At the rVV10 level, In₂N (R3̄m) shows a lowest optical phonon at the zone centre (negative if imaginary) of 31.24 cm⁻¹.
At the PBEsol level, AgPt₂V (P4/mmm) shows a bulk modulus of 213 GPa.
According to LDA, 2H-WSe2 (P63/mmc) has a volume of 19 Å³/atom. Experimentally, it has a volume of 20.26 Å³/atom (diffraction).
According to HSE06, ilmenite-type PbCaO₃ (R3̄) has an electron effective mass of 0.38 m_e.